| Formula | Symmetry | System | Method | Remark | Result | lab value |
|---|---|---|---|---|---|---|
| NbSn2Te6 | C2/m, no. 12 | - | PET-OMat-S (machine-learned potential) | - | GH 9.08 GPa; E_VRH 24.76 GPa; ν (Hill average) 0.363; polycrystalline longitudinal elastic wave velocity vl 2.563 km s⁻¹; transverse sound velocity vt of the polycrystalline aggregate 1.187 km s⁻¹; elastic-constant Debye temperature TD 126.2 K | - |
| Na2CoHfO4 | C2/m, no. 12 | - | PET-OMat-S (machine-learned potential) | - | GH 60.40 GPa; E_VRH 151.0 GPa; ν (Hill average) 0.250; polycrystalline longitudinal elastic wave velocity vl 5.445 km s⁻¹; transverse sound velocity vt of the polycrystalline aggregate 3.143 km s⁻¹; elastic-constant Debye temperature TD 456.4 K | - |
| CoAgCu2 | P2/m, no. 10 | - | EAM (force field) | - | GH 31.23 GPa; E_VRH 86.53 GPa; ν (Hill average) 0.386; polycrystalline longitudinal elastic wave velocity vl 4.278 km s⁻¹; transverse sound velocity vt of the polycrystalline aggregate 1.846 km s⁻¹; elastic-constant Debye temperature TD 262.0 K | - |
| ScN | Fm-3m, no. 225 | constrained to the InN lattice | LDA | - | GH 118.7 GPa; E_VRH 272.9 GPa; elastic constant C11 232.0 GPa; elastic constant C12 78.47 GPa; elastic constant C44 159.0 GPa; ν (Hill average) 0.149 | - |
| RuAl2 | I4/mmm | - | PET-OMat-S (machine-learned potential) | - | GH 107.6 GPa; E_VRH 265.8 GPa; elastic constant C11 277.4 GPa; elastic constant C12 117.2 GPa; elastic constant C13 116.9 GPa; elastic constant C33 250.3 GPa | - |
| SiGe | Pmma | - | PET-MAD-S 1.6 (machine-learned potential) | - | GH 47.86 GPa; E_VRH 119.1 GPa | - |
| BaGeO2S | P4/mmm, no. 123 | - | MACE-MPA-0 (machine-learned potential) | - | GH 54.11 GPa; E_VRH 136.8 GPa; elastic constant C11 150.8 GPa; elastic constant C12 107.8 GPa; elastic constant C13 45.38 GPa; elastic constant C33 175.3 GPa | - |
| Si | Ia-3, no. 206 | - | PBEsol | doubtful | GH 61.25 GPa; E_VRH 150.4 GPa; ν (Hill average) 0.228; calculated Vickers hardness (empirical relation) 9.248 GPa; polycrystalline longitudinal elastic wave velocity vl 8.181 km s⁻¹; transverse sound velocity vt of the polycrystalline aggregate 4.857 km s⁻¹ | Si (Fd-3m): shear modulus = 64.1 GPa, Young's modulus = 161 GPa (polycrystal), Poisson's ratio = 0.223 (isotropic aggregate from single-crystal data), microindentation hardness = 1150 kgf/mm², longitudinal speed of sound = 8.43 km/s (approximate, anisotropic), transverse speed of sound = 5.33 km/s |
| HgZn3S3Se | P3m1, no. 156 | - | MACE-MPA-0 (machine-learned potential) | - | GH 24.38 GPa; E_VRH 64.33 GPa; elastic constant C11 90.49 GPa; elastic constant C12 45.25 GPa; elastic constant C13 36.90 GPa; elastic constant C33 116.4 GPa | - |
| MgCdS2 | R3m, no. 160 | - | SevenNet-0+D3(BJ) (machine-learned potential) | - | GH 17.76 GPa; E_VRH 48.39 GPa; elastic constant C11 87.77 GPa; elastic constant C12 45.73 GPa; elastic constant C13 41.09 GPa; elastic constant C33 96.36 GPa | - |
| wurtzite ZnO | P63mc | - | CHGNet 0.3.0 (machine-learned potential) | - | GH 32.73 GPa; E_VRH 90.11 GPa; elastic constant C11 168.0 GPa; elastic constant C12 107.2 GPa; elastic constant C13 91.24 GPa; elastic constant C33 178.5 GPa | shear modulus = 45.6 GPa (polycrystal, 298 K), Young's modulus = 123 GPa (298 K, isotropic average from single-crystal elastic constants), C11 = 209.7 GPa (zincite, single crystal, 298 K), C12 = 121.1 GPa (single crystal), C13 = 105.1 GPa (single crystal), C33 = 211 GPa |
| zinc-blende CdSe | F-43m | - | RPBE | - | GH 15.51 GPa; E_VRH 41.98 GPa; elastic constant C44 22.54 GPa | CdSe (F-43m): Young's modulus = 53 GPa (film, on GaSb (211)B substrate, nanoindentation); CdSe (P63mc): shear modulus = 15.3 GPa |
| cubic perovskite PbSnO3 | - | - | PET-OMAD-S (machine-learned potential) | - | GH 80.78 GPa; E_VRH 206.7 GPa; elastic constant C11 282.8 GPa; elastic constant C12 92.46 GPa; elastic constant C44 72.38 GPa | - |
| CdCu3O4 | Pm-3m | - | PET-OMat-S (machine-learned potential) | - | GH 23.20 GPa; E_VRH 66.34 GPa; elastic constant C11 182.1 GPa; elastic constant C12 144.5 GPa; elastic constant C44 26.71 GPa; ν (Hill average) 0.430 | - |
| alpha-Ga2O3 | R-3c | - | SevenNet-0+D3(BJ) (machine-learned potential) | - | GH 80.99 GPa; E_VRH 215.5 GPa; ΔE relative to C2/m 17.16 meV/atom | Ga2O3 (R-3c): Young's modulus = 283.4 GPa (film, (0001) face, nanoindentation); Ga2O3 (β, C2/m): shear modulus = 88 GPa (298 K, Voigt average of measured single-crystal stiffnesses) |
| Zn2SSe | R3m | - | MACE-MPA-0 (machine-learned potential) | - | GH 28.92 GPa; E_VRH 75.13 GPa; ΔE relative to P3m1 -2.09 meV/atom | - |